PtAs2 (Pa-3)
functional: DFT-r2SCAN
cell length a: 6.009 Å
experiment: a = 5.975 Å (cubic pyrite, powder X-ray diffraction refinement)

Cu2CdSiS4 (Pmn21)
functional: DFT-HSE06
mean atomic volume: 19 Å³ per atom
experiment: volume 19.24 Å³/atom (diffraction)

double perovskite strontium yttrium niobate
functional: revPBE+D3
remark: of the electrons alone, at long wavelengths
RI: 2.13
optical anisotropy Δn: 0.0122

sodium hexafluoroaluminate (Na₃AlF₆) (P2₁/c)
functional: BLYP
formation energy per atom: -3.3 eV/atom
experiment: formation enthalpy -3305.4 kJ/mol (298 K)

bismuth iron molybdate (Bi₃FeMo₂O₁₂) (C2/c)
functional: DFT-PBE
formation energy per atom: -1.6 eV/atom

CsCl-type TmAu (Pm3̄m)
functional: RPBE
formation energy per atom: -0.9 eV/atom

orthorhombic strontium zirconate (Pnma)
functional: r²SCAN0
calculated band gap: 6.5 eV

neodymium gallate (NdGaO₃) (Pnma)
functional: r²SCAN+rVV10
formation energy per atom: -3.0 eV/atom